Computed values

r2SCAN gives NaSmP₂S₆ [P2₁/c] (remark: 4f levels left out) a calculated energy band gap of 3.16 eV.

BEEF-vdW gives hexagonal LuMnO₃ [P6₃cm] an elastic tensor component C33 of 311 GPa, an elastic tensor component C44 of 93.2 GPa and an elastic tensor component C66 of 54.8 GPa.

r2SCAN+D4 predicts that rutile SnO2 [P42/mnm] has a total (electronic + ionic) dielectric constant of 11.1. Experimentally, SnO2 (P42/mnm) has a static permittivity of 13 (cassiterite, natural mineral grains).

vdW-DF3-opt2 gives Na₂ZnGe₂Se₆ [I4/mcm] a formation energy of -0.59 eV atom⁻¹.

PBE predicts that WOCl₄ [I4] has a V/N of 30.9 Å^3/atom. When it is measured, the volume is 23.94 Å³/atom (diffraction).

HSE06 predicts that BaTm₂ZnO₅ [Pnma] has a V/N of 13.3 Å^3/atom. Experimentally, it has a volume of 13.57 Å³/atom (diffraction).

PBE gives zinc-blende GaAs [F-43m] a V/N of 23.7 Å^3/atom. In experiments on it, the volume is 22.59 Å³/atom (diffraction).

rev-vdW-DF2 gives zircon-type HoPO₄ (remark: 4f levels left out) a calculated E_g^dir of 5.99 eV.

r2SCAN predicts that wurtzite GaN [P6₃mc] (remark: the highest polar mode's) has a zone-center TO phonon frequency of 556 cm^-1. Experiment gives it a zone-centre TO phonon of 69.4 meV (wurtzite).

r2SCANh gives Cu₁₂Sb₄S₁₃ tetrahedrite a calculated energy band gap of 0.00 eV.

B3LYP gives rocksalt TmTe (4f in valence) a calculated E_g^dir of 1.51 eV. In the lab, TmTe (Fm-3m) shows a band gap of 0.35 eV (optical).

PBE gives orpiment (As₂S₃) (remark: it relaxed far from the starting structure) a calculated E_g^dir of 2.21 eV. Experiment gives As2S3 (phase not stated) a smallest direct gap of 2.9 eV (single crystal, 10 K, strong direct-transition edge, optical absorption).

r2SCAN predicts that Ba₂YCu₄O₈ (Y124) has an atomization energy per atom of 4.98 eV atom⁻¹.

PBE0 predicts that Cu4O3 [I41/amd] has a site-resolved spin magnetic moment of Cu of 0.71 μ_B. Experimentally, it has an ordered moment of 0.46 μB (for Cu, on Cu²⁺, the only magnetic site, by neutron diffraction, on a natural single crystal).

HSE06+D3 gives K₂B₄O₇ [P1̄] a V/N of 11.7 Å^3/atom. In experiments on K2B4O7 (P-1), the volume is 11.92 Å³/atom (diffraction).

PET-OMat, Reuss's bound at 300 K, on a structure that the potential relaxed and DFT didn't gives hcp Gd a bulk modulus B_0 of 28 GPa. Experiment gives Gd (P63/mmc) a bulk modulus of 37.9 GPa (hexagonal).

vdW-DF3-opt2 gives CsSCN [Pnma] an aggregate shear modulus of 5.69 GPa, an isotropic modulus of elasticity E of 15.3 GPa, a polycrystalline Poisson's ratio ν of 0.342, an elastic tensor component C11 of 20.9 GPa, an elastic tensor component C12 of 8.2 GPa and an elastic tensor component C13 of 17.8 GPa.

optB86b-vdW predicts that gamma-Ge3N4 [Fd-3m] has a bulk modulus B_0 of 222 GPa. In the lab, it shows a bulk modulus of 296 GPa (γ).

HSE06, corrected for spin-orbit coupling predicts that Pt5Se4 [P21/c] has a formation energy of -0.40 eV atom⁻¹. Experimentally, it has a formation enthalpy of -265.4 kJ/mol (298 K).

BLYP gives B₆P [R3̄m] a calculated energy band gap of 2.50 eV. When it is measured, the band gap is 3.4 eV (rhombohedral, 298 K, indirect).

optB88-vdW predicts that AlBr3 [P21/c] has a cell parameter a of 7.500 Å, a unit-cell parameter b of 6.895 Å, a lattice parameter c of 10.074 Å and a lattice parameter β of 96.77 deg.

vdW-DF2 gives KGaSnSe₄ [I222] a cell parameter a of 6.732 Å, a unit-cell parameter b of 8.462 Å and a lattice parameter c of 8.454 Å.

MS2 gives RuO2 [P42/mnm] (remark: the same as without the splitting, since it is a metal in MS2) a highest zone-center phonon frequency with LO-TO splitting of 713 cm^-1.

revPBE+D3 predicts that CoP₃ skutterudite has an elastic tensor component C33 of 352 GPa, an elastic tensor component C44 of 120 GPa and an elastic tensor component C66 of 120 GPa.